Q: What does r²SCAN give for Pt₃Hg₂Ga (space group P6/mmm)?
A: The formation enthalpy is -0.36 eV atom⁻¹.

Q: What does HSE give for RbClO4 (space group P21/m)?
A: The calculated minimum vertical gap between the valence and conduction bands is 7.99 eV.

Q: What does r²SCAN give for the CuAl (010) surface (space group Pnma)?
A: The electron work function is 4.35 eV.

When BaHfN2 (P4/nmm) is measured, the band gap is 2.17 eV (polycrystal, optical absorption edge).
Task: estimate the HSE result for BaHfN₂ (space group P4/nmm).
Answer: calculated bandgap energy 2.23 eV